Relaxed structures from a DFT study of interstitial Cr in TeO2 (P41212)

They can include metastable forms and reference structures, such as a clean host or a free molecule. Learned potentials proposed many of the starting structures, and made any amorphous part.

A periodic cell (CrO32Te16, charge +4, atomic moments summing to 1.8 μB), relaxed in r2SCAN with forces of up to 0.23 eV/Å left:
49
Lattice="-9.6885 0 0 0 -9.6885 0 -4.8443 -4.8443 7.7035" pbc="T T T"
O -8.103 -6.141 0.445
O -7.964 -1.287 0.398
O -3.096 -1.197 0.405
O -3.377 -6.27 0.625
O -4.181 -3.549 1.274
O -4.187 -8.701 1.4
O -9.163 -8.606 1.413
Cr -4.726 -6.998 1.378
O -9.026 -3.658 1.399
Te -7.76 -7.307 1.881
Te -7.431 -2.362 1.852
Te -2.614 -2.318 1.89
O -5.874 -5.758 2.307
O -6.262 -10.405 2.422
Te -2.016 -7.217 2.394
O -11.086 -10.374 2.498
O -11.213 -5.414 2.782
O -3.772 -6.866 3.043
O -8.627 -11.58 3.29
O -3.821 -11.562 3.254
O -8.842 -6.66 3.252
Te -9.721 -9.989 3.728
Te -5.022 -9.931 3.767
Te -4.954 -4.872 3.791
Te -9.805 -4.808 4.019
O -11.436 -8.096 4.176
O -6.56 -3.763 4.221
O -6.525 -8.483 4.268
O -11.243 -3.498 4.53
O -5.561 -11.012 5.229
O -5.346 -6.017 5.207
O -10.35 -10.74 5.331
O -10.374 -5.935 5.406
Te -7.063 -12.313 5.71
Te -7.051 -7.369 5.677
Te -12.116 -7.2 5.793
Te -11.883 -12.116 5.954
O -8.311 -8.922 6.206
O -8.474 -4.25 6.182
O -13.119 -8.936 6.255
O -13.094 -4.101 6.381
O -5.959 -12.891 7.093
O -5.898 -7.853 7.096
O -10.828 -7.767 7.069
O -10.672 -12.582 7.397
Te -9.645 -9.302 7.454
Te -14.413 -4.793 7.533
Te -14.397 -9.46 7.581
Te -9.538 -4.96 7.568

A periodic cell (CrO32Te16, charge +2, atomic moments summing to 3.4 μB), relaxed in r2SCAN with forces of up to 0.16 eV/Å left:
49
Lattice="-9.6885 0 0 0 -9.6885 0 -4.8443 -4.8443 7.7035" pbc="T T T"
O -2.968 -6.103 0.41
O -3.039 -1.274 0.43
O -8.145 -6.152 0.534
O -7.98 -1.193 0.473
O -3.939 -8.603 1.251
O -9.201 -8.573 1.446
Cr -5.077 -7.037 1.426
O -8.997 -3.613 1.419
O -4.14 -3.586 1.378
Te -2.234 -6.993 1.904
Te -7.456 -2.283 1.923
Te -7.785 -7.295 1.98
Te -2.56 -2.312 1.975
O -6.18 -10.314 2.417
O -6.127 -5.567 2.425
O -11.073 -10.38 2.502
O -11.149 -5.314 2.587
O -3.817 -6.691 2.939
O -8.608 -11.461 3.33
O -3.792 -11.509 3.303
O -8.835 -6.64 3.371
Te -5.002 -9.855 3.808
Te -9.861 -9.84 3.836
Te -5.018 -4.836 3.788
Te -9.869 -4.859 3.965
O -11.425 -8.403 4.3
O -6.52 -8.428 4.29
O -6.567 -3.655 4.279
O -11.35 -3.526 4.499
O -5.391 -6.003 5.218
O -5.585 -10.917 5.262
O -10.453 -5.98 5.348
O -10.355 -10.81 5.373
Te -7.031 -7.322 5.718
Te -7.114 -12.253 5.77
Te -12.013 -7.395 5.763
Te -11.938 -12.158 5.948
O -8.296 -8.9 6.232
O -8.403 -4.288 6.163
O -13.15 -9.063 6.317
O -13.146 -4.118 6.382
O -5.959 -12.86 7.106
O -10.796 -7.892 7.148
O -5.861 -7.845 7.106
O -10.747 -12.675 7.36
Te -9.511 -9.396 7.562
Te -9.419 -4.93 7.614
Te -14.406 -4.806 7.592
Te -14.416 -9.485 7.653

A periodic cell (CrO32Te16, atomic moments summing to 3.4 μB), relaxed in r2SCAN with forces of up to 0.17 eV/Å left:
49
Lattice="-9.6885 0 0 0 -9.6885 0 -4.8443 -4.8443 7.7035" pbc="T T T"
Te -4.707 -9.582 0.043
Te -9.475 -4.734 0.038
Te -1.07 -9.32 0.333
O -3.063 -6.103 0.519
O -7.728 -1.358 0.455
O -8.043 -6.109 0.576
O -3.256 -1.297 0.627
O -4.128 -3.716 1.441
O -4.25 -8.43 1.481
O -8.923 -3.608 1.454
O -8.548 -8.614 1.643
Te -7.315 -7.104 2.037
Te -2.594 -2.465 1.979
Te -7.294 -2.381 1.966
Te -2.639 -7.113 2.054
O -6.041 -10.362 2.402
O -10.896 -5.562 2.444
O -10.904 -10.493 2.498
O -6.245 -5.317 2.479
O -8.436 -11.414 3.324
O -3.685 -11.543 3.391
O -8.509 -6.631 3.448
O -3.831 -6.469 3.383
Te -9.724 -9.858 3.841
Te -4.966 -9.747 3.8
Te -9.749 -5.014 3.844
Te -5.064 -4.839 3.873
O -11.288 -3.512 4.138
O -6.487 -8.397 4.295
O -6.727 -3.537 4.323
O -11.384 -8.536 4.358
O -5.63 -10.79 5.206
O -10.21 -10.951 5.299
O -10.407 -6.011 5.299
O -5.632 -5.946 5.293
Te -12.024 -12.217 5.566
Te -7.209 -12.029 5.686
Te -11.923 -7.476 5.81
Te -7.041 -7.356 5.795
O -13.273 -4.023 5.834
O -13.149 -9.085 6.34
O -8.279 -9.085 6.321
O -8.382 -13.734 6.446
O -5.825 -12.57 6.858
O -11.178 -13.111 7.126
O -10.703 -8.011 7.148
O -5.872 -7.911 7.146
Cr -13.034 -14.164 7.609
Te -9.487 -9.619 7.649

A periodic cell (CrO32Te16, charge -2, atomic moments summing to 3.4 μB), relaxed in r2SCAN with forces of up to 0.30 eV/Å left:
49
Lattice="-9.6885 0 0 0 -9.6885 0 -4.8443 -4.8443 7.7035" pbc="T T T"
Te -9.597 -9.608 0.004
O -3.14 -1.253 0.393
O -7.962 -1.121 0.6
O -3.864 -3.804 1.239
O -8.82 -3.69 1.177
O -4.23 -8.7 1.284
O -9.115 -8.437 1.487
Te -2.557 -6.896 1.738
Te -2.597 -2.342 1.839
Cr -5.252 -7.132 1.92
Te -7.958 -6.893 1.968
Te -7.455 -2.307 1.962
O -1.495 -5.28 2.337
O -11.24 -10.306 2.578
O -6.323 -10.334 2.616
O -5.83 -5.532 2.796
O -3.946 -1.962 3.109
O -8.751 -11.611 3.263
Te -4.932 -9.895 3.796
Te -9.975 -4.807 3.772
Te -9.985 -9.765 3.852
O -8.399 -7.149 3.904
O -3.481 -6.533 4.119
Te -4.791 -4.796 4.181
O -11.37 -8.368 4.325
O -6.425 -3.552 4.316
O -11.159 -3.464 4.264
O -6.149 -8.329 4.386
O -10.554 -5.917 5.18
O -5.5 -10.862 5.332
O -10.461 -10.722 5.428
Te -7.251 -7.389 5.575
Te -12.141 -7.237 5.632
O -5.513 -5.742 5.642
Te -7.114 -12.21 5.787
Te -12.037 -12.1 5.983
O -8.398 -9.005 5.994
O -13.406 -8.893 5.991
O -8.405 -4.255 6.16
O -13.151 -4.183 6.457
O -5.897 -12.905 7.039
O -10.697 -12.83 7.106
O -10.725 -8.108 7.193
O -6.067 -8.059 7.191
O -12.602 -11.092 7.526
Te -9.541 -9.521 7.482
Te -4.801 -9.462 7.45
Te -9.595 -4.876 7.492
O -7.515 -11.001 7.663

A periodic cell (CrO32Te16, charge +6), relaxed in r2SCAN with forces of up to 0.31 eV/Å left:
49
Lattice="-9.6885 0 0 0 -9.6885 0 -4.8443 -4.8443 7.7035" pbc="T T T"
Te -0.266 -0.265 0.009
Te -4.688 -9.624 0.137
O -8.159 -6.323 0.238
O -8.174 -1.33 0.327
O -3.099 -5.917 0.531
O -3.007 -1.192 0.467
O -8.786 -8.71 1.234
O -8.908 -3.781 1.363
O -4.098 -3.491 1.44
O -4.238 -8.387 1.465
Te -2.43 -2.476 1.758
Te -7.497 -2.364 1.787
Te -2.6 -7.027 1.994
O -10.766 -10.26 2.159
O -6.029 -10.363 2.415
O -10.916 -5.525 2.424
Te -6.928 -7.144 2.641
O -6.096 -5.442 2.694
O -8.548 -11.427 3.208
O -3.31 -11.365 3.388
O -3.762 -6.478 3.402
O -8.506 -6.666 3.456
Te -9.658 -9.727 3.611
Te -4.967 -9.822 3.85
Te -9.82 -4.981 3.848
Te -4.886 -4.822 4.092
O -11.509 -3.679 4.244
O -11.324 -8.62 4.3
O -6.516 -8.163 4.306
O -6.591 -3.719 4.493
O -10.277 -10.954 4.993
Te -11.98 -11.784 5.051
O -5.511 -10.891 5.277
O -10.357 -6.087 5.269
O -5.422 -5.94 5.528
Te -11.871 -7.446 5.699
Te -7.205 -12.347 5.911
Te -7.315 -7.264 5.927
O -13.25 -9.068 6.228
O -8.339 -8.937 6.247
O -8.63 -4.062 6.335
O -13.564 -13.628 6.46
O -10.773 -7.951 7.17
O -6.052 -7.843 7.241
O -11.178 -12.989 7.449
O -6.179 -13.016 7.379
Te -4.787 -9.53 7.563
Cr -12.783 -12.772 7.694
Te -9.483 -9.485 7.695

A periodic cell (CrO32Te16, charge +6, atomic moments summing to 1.7 μB), relaxed in r2SCAN with forces of up to 0.27 eV/Å left:
49
Lattice="-9.6885 0 0 0 -9.6885 0 -4.8443 -4.8443 7.7035" pbc="T T T"
Te -4.706 -9.636 0.092
Te -0.18 -0.179 0.103
O -8.07 -6.221 0.262
O -8.142 -1.305 0.392
O -3.022 -1.196 0.417
O -3.23 -5.982 0.547
O -8.78 -8.64 1.239
O -8.961 -3.763 1.382
O -4.11 -3.496 1.382
O -4.14 -8.491 1.519
Te -2.447 -2.483 1.677
Te -7.519 -2.349 1.85
Te -2.672 -7.057 1.975
O -10.755 -10.188 2.139
O -6.109 -10.358 2.428
O -10.899 -5.683 2.385
Te -6.97 -7.184 2.634
O -6.109 -5.485 2.698
O -8.595 -11.43 3.266
O -3.341 -11.376 3.322
O -3.739 -6.541 3.431
O -8.52 -6.679 3.489
Te -9.687 -9.701 3.628
Te -9.846 -5.03 3.841
Te -5.019 -9.844 3.856
Te -4.944 -4.849 4.121
O -11.522 -3.707 4.133
O -11.397 -8.503 4.197
O -6.56 -8.221 4.31
O -6.605 -3.755 4.552
Te -12.066 -11.852 4.987
O -10.424 -10.892 4.977
O -5.528 -10.975 5.252
O -10.411 -6.063 5.29
O -5.435 -6.04 5.481
Te -11.967 -7.422 5.676
Te -7.202 -12.321 5.946
Te -7.278 -7.244 5.929
O -13.306 -9.047 6.185
O -8.394 -8.928 6.222
O -8.624 -4.068 6.324
O -13.559 -13.633 6.49
O -10.849 -7.956 7.141
O -6.107 -7.902 7.266
O -11.072 -12.975 7.418
O -6.209 -12.93 7.458
Te -14.449 -9.568 7.585
Te -9.56 -9.45 7.631
Cr -12.686 -12.687 7.676

A periodic cell (CrO32Te16, charge -1, atomic moments summing to 2.7 μB), relaxed in r2SCAN with forces of up to 0.27 eV/Å left:
49
Lattice="-9.6885 0 0 0 -9.6885 0 -4.8443 -4.8443 7.7035" pbc="T T T"
Te -9.475 -4.789 0.041
Cr -8.263 -9.182 0.125
Te -1.125 -9.309 0.265
O -7.794 -1.285 0.424
O -2.986 -6.172 0.459
O -8.188 -6.311 0.643
O -3.429 -1.324 0.668
O -4.236 -8.434 1.449
O -8.877 -3.672 1.442
O -4.032 -3.793 1.472
Te -7.318 -2.341 1.928
O -8.376 -8.703 1.975
Te -2.607 -7.188 2.007
Te -2.601 -2.398 1.978
Te -7.254 -7.121 2.139
O -6.043 -10.343 2.412
O -10.822 -5.612 2.417
O -6.21 -5.225 2.381
O -10.97 -10.383 2.494
O -8.528 -11.393 3.237
O -3.867 -6.409 3.318
O -3.702 -11.54 3.408
O -8.4 -6.559 3.562
Te -9.744 -9.83 3.844
Te -4.958 -9.744 3.805
Te -9.755 -5.009 3.847
Te -5.018 -4.83 3.793
O -11.32 -3.545 4.131
O -6.831 -3.476 4.151
O -6.447 -8.35 4.325
O -11.403 -8.52 4.396
O -5.666 -10.76 5.195
O -5.642 -5.894 5.234
O -10.244 -10.968 5.274
O -10.431 -6.019 5.298
Te -12.045 -12.279 5.596
Te -7.264 -12.051 5.59
Te -6.977 -7.288 5.827
Te -11.925 -7.47 5.851
O -13.148 -4.148 5.941
O -8.254 -9.056 6.344
O -13.09 -9.163 6.389
O -8.47 -4.037 6.358
O -5.835 -12.711 6.606
O -5.792 -7.925 7.13
O -11.114 -12.966 7.206
O -10.695 -8.013 7.184
Te -9.614 -14.391 7.702
Te -9.438 -9.639 7.655

A periodic cell (CrO32Te16, charge -1, atomic moments summing to 4.1 μB), relaxed in r2SCAN with forces of up to 0.16 eV/Å left:
49
Lattice="-9.6885 0 0 0 -9.6885 0 -4.8443 -4.8443 7.7035" pbc="T T T"
Te -4.732 -9.566 0.016
Te -9.489 -4.758 0.04
Te -1.063 -9.214 0.365
O -7.741 -1.435 0.385
O -3.031 -6.142 0.534
O -3.229 -1.269 0.591
O -8.104 -6.119 0.656
O -4.065 -3.726 1.421
O -4.268 -8.443 1.483
O -8.985 -3.637 1.475
O -8.551 -8.617 1.817
Te -7.344 -2.392 1.925
Te -2.566 -2.417 1.951
Te -7.321 -7.117 2.095
Te -2.648 -7.139 2.091
O -6.065 -10.348 2.368
O -10.965 -10.395 2.506
O -10.861 -5.625 2.454
O -6.224 -5.308 2.473
O -3.708 -11.532 3.339
O -8.501 -11.404 3.271
O -3.865 -6.431 3.399
O -8.453 -6.592 3.542
Te -4.966 -9.749 3.749
Te -9.76 -9.845 3.88
Te -9.746 -4.995 3.85
Te -5.061 -4.83 3.886
O -11.253 -3.488 4.067
O -6.469 -8.37 4.29
O -6.795 -3.533 4.288
O -11.377 -8.485 4.394
O -5.648 -10.78 5.149
O -10.3 -10.945 5.305
O -10.391 -5.967 5.333
O -5.686 -5.91 5.31
Te -12.109 -12.366 5.559
Te -7.224 -12.022 5.647
O -13.073 -4.348 5.729
Te -7.04 -7.347 5.795
Te -11.927 -7.443 5.867
O -8.253 -9.129 6.324
O -8.383 -13.712 6.443
O -13.115 -9.096 6.39
O -5.764 -12.606 6.721
O -11.118 -13.048 7.137
O -10.654 -8.019 7.143
O -5.861 -7.92 7.13
Cr -13.002 -14.034 7.678
Te -9.465 -9.64 7.654

A periodic cell (CrO32Te16, charge +1, atomic moments summing to 2.5 μB), relaxed in r2SCAN with forces of up to 0.21 eV/Å left:
49
Lattice="-9.6885 0 0 0 -9.6885 0 -4.8443 -4.8443 7.7035" pbc="T T T"
Te -4.688 -9.59 0.049
Cr -8.226 -9.371 0.031
Te -9.466 -4.707 0.02
Te -1.11 -9.387 0.29
O -7.724 -1.346 0.445
O -3.045 -6.092 0.505
O -7.869 -5.945 0.53
O -3.228 -1.302 0.632
O -8.688 -8.389 1.406
O -4.141 -3.711 1.44
O -8.937 -3.567 1.438
O -4.229 -8.434 1.483
Te -2.621 -7.105 2.036
Te -7.237 -6.961 2.001
Te -2.617 -2.479 2.006
Te -7.294 -2.41 1.982
O -6.076 -10.363 2.399
O -10.923 -10.495 2.494
O -10.915 -5.544 2.45
O -6.163 -5.294 2.477
O -8.449 -11.415 3.297
O -3.713 -11.548 3.403
O -8.477 -6.563 3.38
O -3.816 -6.486 3.379
Te -4.985 -9.756 3.799
Te -9.772 -9.871 3.855
Te -9.769 -5.006 3.851
Te -5.012 -4.86 3.928
O -11.37 -3.584 4.219
O -6.511 -8.413 4.281
O -6.694 -3.526 4.277
O -11.385 -8.578 4.356
O -5.637 -10.79 5.225
O -10.241 -10.996 5.296
O -10.351 -6.069 5.287
O -5.641 -5.968 5.302
Te -11.996 -12.224 5.642
Te -7.184 -12.046 5.674
Te -11.913 -7.484 5.793
Te -7.072 -7.401 5.789
O -13.249 -4.11 6.032
O -8.322 -9.098 6.286
O -13.203 -9.04 6.282
O -8.335 -4.087 6.458
O -5.804 -12.633 6.833
O -11.13 -13.057 7.19
O -10.74 -8.036 7.161
O -5.918 -7.952 7.162
Te -9.493 -9.628 7.657

A periodic cell (CrO32Te16, charge +1, atomic moments summing to 4.1 μB), relaxed in r2SCAN with forces of up to 0.14 eV/Å left:
49
Lattice="-9.6885 0 0 0 -9.6885 0 -4.8443 -4.8443 7.7035" pbc="T T T"
O -3.361 -6.041 0.171
O -3.037 -1.29 0.428
O -8.03 -1.122 0.507
O -8.105 -6.103 0.563
O -3.9 -8.636 1.254
O -9.241 -8.475 1.428
Cr -4.983 -7.019 1.395
O -9.014 -3.572 1.415
O -4.092 -3.618 1.363
Te -7.434 -2.278 1.877
Te -7.718 -7.278 1.978
Te -2.084 -7.059 2.043
Te -2.57 -2.349 1.963
O -6.138 -10.293 2.376
O -6.079 -5.596 2.42
O -11.05 -10.4 2.527
O -11.033 -5.295 2.533
O -3.755 -6.66 2.909
O -8.537 -11.453 3.316
O -3.793 -11.514 3.291
O -8.718 -6.578 3.397
Te -4.998 -9.842 3.799
Te -5.001 -4.846 3.805
Te -9.843 -9.858 3.87
Te -9.82 -4.834 3.982
O -6.526 -8.43 4.286
O -6.572 -3.694 4.266
O -11.394 -8.621 4.535
O -11.394 -3.59 4.514
O -5.612 -10.916 5.227
O -5.352 -6.024 5.223
O -10.226 -10.978 5.341
O -10.431 -6.018 5.289
Te -7.158 -12.249 5.727
Te -7.068 -7.327 5.713
Te -12.016 -7.386 5.808
Te -11.899 -12.153 5.941
O -8.449 -8.768 6.121
O -8.436 -4.296 6.157
O -13.228 -9.033 6.348
O -13.179 -4.067 6.393
O -6 -12.841 7.061
O -5.964 -7.915 7.132
O -10.915 -7.706 7.269
O -10.765 -12.699 7.383
Te -9.489 -9.471 7.548
Te -14.436 -14.442 7.607
Te -9.424 -4.946 7.636
Te -14.439 -9.502 7.693

A periodic cell (CrO32Te16, charge +3, atomic moments summing to 2.7 μB), relaxed in r2SCAN with forces of up to 0.15 eV/Å left:
49
Lattice="-9.6885 0 0 0 -9.6885 0 -4.8443 -4.8443 7.7035" pbc="T T T"
O -3.03 -1.268 0.384
O -8.11 -6.136 0.465
O -7.969 -1.222 0.454
O -3.327 -6.298 0.676
O -4.03 -8.72 1.334
O -4.179 -3.534 1.323
O -9.13 -8.573 1.439
Cr -4.917 -7.054 1.421
O -9.015 -3.636 1.394
Te -7.744 -7.27 1.907
Te -7.441 -2.317 1.889
Te -2.577 -2.33 1.921
Te -2.21 -7.158 2.123
O -6 -5.583 2.343
O -6.209 -10.377 2.422
O -11.051 -10.388 2.455
O -11.224 -5.417 2.66
O -3.862 -6.88 3.068
O -8.618 -11.509 3.315
O -3.773 -11.535 3.282
O -8.78 -6.646 3.31
Te -9.785 -9.913 3.759
Te -4.997 -9.903 3.789
Te -5.003 -4.842 3.792
Te -9.861 -4.861 3.949
O -11.46 -8.238 4.162
O -6.563 -3.672 4.237
O -6.515 -8.453 4.265
O -11.29 -3.526 4.51
O -5.568 -10.968 5.246
O -5.425 -5.975 5.224
O -10.369 -10.757 5.333
O -10.402 -5.983 5.341
Te -7.042 -7.351 5.688
Te -12.055 -7.32 5.707
Te -7.089 -12.288 5.753
Te -11.896 -12.143 5.946
O -8.408 -4.284 6.154
O -13.14 -9.023 6.251
O -8.242 -8.967 6.273
O -13.102 -4.109 6.389
O -10.801 -7.86 7.047
O -5.95 -12.865 7.113
O -5.847 -7.832 7.077
O -10.68 -12.628 7.374
Te -9.582 -9.349 7.516
Te -14.408 -9.461 7.591
Te -9.437 -4.969 7.58
Te -14.383 -4.8 7.574

A periodic cell (CrO32Te16, charge +5, atomic moments summing to 0.9 μB), relaxed in r2SCAN with forces of up to 0.35 eV/Å left:
49
Lattice="-9.6885 0 0 0 -9.6885 0 -4.8443 -4.8443 7.7035" pbc="T T T"
Te -0.187 -0.187 0.006
Te -4.716 -9.614 0.099
O -8.108 -6.238 0.306
O -8.111 -1.312 0.353
O -3.028 -1.206 0.448
O -3.114 -5.948 0.517
O -8.802 -8.676 1.227
O -8.929 -3.753 1.378
O -4.076 -3.51 1.436
O -4.222 -8.423 1.463
Te -2.411 -2.447 1.733
Te -7.488 -2.354 1.812
Te -2.6 -7.061 1.972
O -10.795 -10.245 2.197
O -6.076 -10.35 2.442
O -10.912 -5.546 2.419
Te -6.957 -7.184 2.642
O -6.103 -5.484 2.686
O -8.568 -11.43 3.222
O -3.336 -11.376 3.363
O -3.749 -6.508 3.384
O -8.517 -6.673 3.473
Te -9.685 -9.728 3.63
Te -4.975 -9.825 3.85
Te -9.831 -4.988 3.848
Te -4.885 -4.848 4.072
O -11.52 -3.683 4.224
O -11.353 -8.603 4.314
O -6.532 -8.188 4.33
O -6.589 -3.737 4.481
Te -12.027 -11.807 5.049
O -10.325 -10.956 5.004
O -5.5 -10.931 5.252
O -10.385 -6.076 5.273
O -5.406 -5.971 5.491
Te -11.905 -7.445 5.72
Te -7.195 -12.339 5.888
Te -7.286 -7.25 5.953
O -13.278 -9.057 6.232
O -8.359 -8.919 6.25
O -8.6 -4.084 6.321
O -13.527 -13.648 6.472
O -10.799 -7.962 7.179
O -6.065 -7.871 7.258
O -6.159 -12.954 7.355
O -11.089 -12.949 7.387
Te -14.459 -9.56 7.6
Cr -12.702 -12.696 7.697
Te -9.483 -9.484 7.695

A periodic cell (CrO32Te16, charge +6), relaxed in r2SCAN with forces of up to 0.16 eV/Å left:
49
Lattice="-9.6885 0 0 0 -9.6885 0 -4.8443 -4.8443 7.7035" pbc="T T T"
Cr -7.878 -9.337 0.048
Te -4.66 -4.838 0.101
Te -9.447 -4.628 0.064
Te -4.56 -9.84 0.331
O -7.412 -1.203 0.409
O -3.086 -6.123 0.542
O -7.988 -5.927 0.609
O -3.19 -1.479 0.721
O -8.72 -8.708 1.295
O -8.938 -3.397 1.438
O -4.084 -3.807 1.641
O -4.137 -8.573 1.652
Te -2.528 -7.043 2.072
Te -7.315 -6.888 2.061
Te -7.224 -2.461 2.113
Te -2.352 -2.512 2.079
O -10.93 -10.463 2.31
O -5.803 -10.449 2.412
O -6.198 -5.293 2.495
O -11.039 -5.468 2.56
O -8.34 -11.201 3.31
O -8.637 -6.582 3.367
O -3.867 -6.52 3.382
O -3.376 -11.457 3.612
Te -9.878 -9.739 3.664
Te -4.99 -9.491 3.808
Te -4.871 -4.832 3.764
Te -9.819 -5.024 3.954
O -6.593 -3.223 4.035
O -6.59 -8.343 4.176
O -11.434 -8.495 4.283
O -11.549 -3.676 4.37
O -10.468 -10.929 5.105
O -6.007 -5.604 5.236
Te -12.132 -11.887 5.336
O -5.678 -10.587 5.263
O -10.333 -6.076 5.394
Te -7.159 -11.786 5.475
Te -7.363 -7.666 5.811
Te -11.843 -7.499 5.861
O -8.275 -9.324 6.32
O -13.126 -9.099 6.322
O -13.617 -4.556 6.376
O -5.881 -12.65 6.664
O -8.032 -4.407 6.716
O -5.965 -7.846 7.032
Te -6.101 -4.811 7.019
O -10.558 -8.06 7.137
O -11.41 -13.225 7.469

A periodic cell (CrO32Te16, charge +5, atomic moments summing to 0.9 μB), relaxed in r2SCAN with forces of up to 0.29 eV/Å left:
49
Lattice="-9.6885 0 0 0 -9.6885 0 -4.8443 -4.8443 7.7035" pbc="T T T"
O -3.519 -6.288 0.296
O -8.16 -6.236 0.423
O -8.044 -1.394 0.356
O -3.067 -1.23 0.367
Cr -4.559 -7.017 1.261
O -4.147 -3.588 1.287
O -9.135 -8.749 1.388
O -4.062 -8.695 1.361
O -9.043 -3.738 1.445
Te -7.858 -7.364 1.891
Te -7.45 -2.4 1.856
Te -2.616 -2.309 1.903
O -5.778 -5.846 2.166
O -6.318 -10.402 2.387
O -11.118 -10.376 2.572
Te -1.718 -7.198 2.59
O -3.684 -6.822 2.869
O -11.354 -5.341 3.017
O -9.239 -6.761 3.061
O -3.866 -11.537 3.215
O -8.654 -11.643 3.302
Te -5.051 -9.921 3.712
Te -4.858 -4.958 3.675
Te -9.714 -10.05 3.777
Te -9.855 -4.689 4.13
O -6.489 -3.832 4.182
O -6.588 -8.515 4.269
O -11.427 -8.07 4.299
O -11.19 -3.372 4.617
O -5.24 -6.106 5.098
O -5.533 -10.994 5.198
O -10.326 -10.724 5.42
O -10.39 -5.856 5.504
Te -6.987 -12.344 5.628
Te -7.028 -7.354 5.661
Te -12.19 -7.119 5.913
Te -11.906 -12.059 6.083
O -8.38 -8.785 6.198
O -8.499 -4.211 6.184
O -13.048 -8.906 6.352
O -13.012 -4.109 6.409
O -5.896 -12.872 7.051
O -5.873 -7.841 7.083
O -10.835 -7.59 7.173
Te -9.731 -9.177 7.429
Te -4.742 -4.798 7.453
O -10.709 -12.556 7.563
Te -14.42 -9.45 7.581
Te -9.509 -4.999 7.572

A periodic cell (CrO32Te16, charge -3, atomic moments summing to 1 μB), relaxed in r2SCAN with forces of up to 0.16 eV/Å left:
49
Lattice="-9.6885 0 0 0 -9.6885 0 -4.8443 -4.8443 7.7035" pbc="T T T"
Te -4.828 -4.587 0.095
O -3.439 -1.319 0.635
O -7.823 -1.07 0.601
O -9.214 -3.324 1.118
O -8.89 -8.262 1.293
O -4.397 -8.543 1.453
Cr -5.372 -6.798 1.454
Te -7.932 -6.585 1.545
O -4.237 -3.764 1.736
Te -2.635 -6.929 1.843
Te -7.532 -2.37 1.907
Te -2.653 -2.376 2.019
O -10.982 -5.472 2.391
O -6.085 -10.569 2.486
O -11.277 -10.485 2.579
O -5.747 -5.799 2.981
O -8.685 -11.443 3.298
O -3.78 -11.693 3.484
O -8.484 -6.974 3.573
Te -4.914 -9.888 3.779
Te -9.868 -9.79 3.807
Te -9.782 -5.031 3.842
O -6.1 -8.245 4.008
O -3.318 -6.55 4.074
Te -4.723 -4.783 4.195
O -11.009 -3.688 4.431
O -6.372 -3.637 4.372
O -11.423 -8.572 4.588
O -8.304 -9.195 5.213
Te -7.407 -7.559 5.178
O -5.631 -10.712 5.341
O -10.301 -6.128 5.284
O -10.266 -10.828 5.352
Te -12.159 -7.271 5.684
O -5.264 -5.712 5.764
Te -7.088 -12.2 5.852
Te -11.859 -12.1 5.851
O -3.99 -8.618 5.997
O -8.306 -4.257 6.443
O -12.922 -4.18 6.428
O -5.707 -12.842 6.958
O -6.479 -8.187 7.073
O -10.601 -12.577 7.26
O -12.769 -11.047 7.262
Te -5.029 -9.314 7.432
Te -14.315 -14.394 7.608
O -11.214 -8.29 7.641
O -7.435 -11.133 7.665
Te -9.623 -4.831 7.655

A periodic cell (CrO32Te16, charge -4), relaxed in r2SCAN with forces of up to 0.20 eV/Å left:
49
Lattice="-9.6885 0 0 0 -9.6885 0 -4.8443 -4.8443 7.7035" pbc="T T T"
Te -4.772 -0.067 0.016
O -7.718 -5.962 0.088
Te -4.37 -4.296 0.181
O -7.978 -1.079 0.638
O -3.275 -1.18 0.705
Cr -4.788 -6.628 0.877
O -8.981 -3.655 1.217
O -9.06 -8.23 1.253
O -4.355 -8.526 1.393
Te -7.418 -6.908 1.721
O -4.459 -3.346 1.923
Te -7.433 -2.334 1.944
Te -2.678 -7.05 2.229
Te -2.631 -2.261 2.165
O -5.692 -5.695 2.387
O -6.1 -10.463 2.473
O -11.069 -10.413 2.505
O -10.913 -5.624 2.553
O -8.617 -11.494 3.293
O -3.624 -11.332 3.644
Te -9.758 -9.71 3.842
Te -5.066 -9.706 3.866
O -3.511 -6.824 3.943
O -6.494 -8.229 4.048
Te -9.74 -5.153 4.005
Te -5.051 -4.857 4.003
O -6.598 -3.75 4.018
O -8.783 -6.815 4.163
O -11.324 -3.476 4.251
O -11.218 -8.398 4.531
O -10.354 -10.84 5.228
O -5.745 -10.679 5.305
O -5.769 -5.942 5.347
O -8.423 -9.241 5.464
O -10.767 -5.764 5.459
Te -7.391 -7.567 5.603
Te -11.843 -12.108 5.726
Te -7.368 -12.318 5.844
Te -12.061 -7.374 5.862
O -13.297 -9.087 6.075
O -8.382 -4.437 6.323
O -13.053 -4.216 6.365
O -5.827 -12.914 6.729
O -6.012 -8.249 6.938
O -10.531 -12.675 7.027
O -10.858 -7.864 7.315
O -7.913 -11.532 7.484
Te -4.752 -9.615 7.512
Te -14.349 -14.35 7.641

A periodic cell (CrO32Te16, charge +6, net moment 2 μB), relaxed in HSE06 with forces of up to 0.14 eV/Å left:
49
Lattice="-9.6885 0 0 0 -9.6885 0 -4.8443 -4.8443 7.7035" pbc="T T T"
Te -4.674 -9.628 0.102
Te -0.178 -0.158 0.115
O -8.091 -6.252 0.242
O -8.177 -1.321 0.396
O -3.037 -1.199 0.429
O -3.205 -5.969 0.529
O -8.778 -8.646 1.24
O -8.937 -3.776 1.366
O -4.1 -3.498 1.373
O -4.093 -8.477 1.51
Te -2.462 -2.481 1.679
Te -7.537 -2.349 1.84
Te -2.691 -7.031 1.957
O -10.749 -10.193 2.132
O -6.083 -10.357 2.443
O -10.881 -5.747 2.374
Te -6.99 -7.18 2.661
O -6.133 -5.499 2.736
O -8.595 -11.415 3.245
O -3.322 -11.378 3.321
O -3.734 -6.529 3.405
O -8.537 -6.694 3.517
Te -9.708 -9.716 3.622
Te -9.854 -5.062 3.831
Te -5.016 -9.848 3.861
Te -4.98 -4.854 4.142
O -11.513 -3.733 4.088
O -11.368 -8.488 4.202
O -6.548 -8.199 4.314
O -6.586 -3.739 4.589
Te -12.052 -11.897 4.961
O -10.451 -10.902 4.95
O -5.525 -10.95 5.255
O -10.421 -6.046 5.297
O -5.45 -6.047 5.482
Te -11.953 -7.429 5.663
Te -7.262 -7.245 5.927
Te -7.199 -12.308 5.971
O -13.286 -9.037 6.193
O -8.393 -8.902 6.229
O -8.628 -4.043 6.34
O -13.572 -13.626 6.502
O -10.837 -7.954 7.123
O -6.106 -7.914 7.252
O -11.1 -12.996 7.449
O -6.235 -12.907 7.485
Te -14.441 -9.546 7.567
Te -9.565 -9.426 7.618
Cr -12.692 -12.693 7.68
